Benchmark for SmAsS (Pnma)

Volume. Calculations give 21.62 Å³/atom with r²SCAN+rVV10, 22.04 Å³/atom with PBE and 21.9 Å³/atom with r2SCAN. In the lab it is 21.47 Å³/atom (diffraction).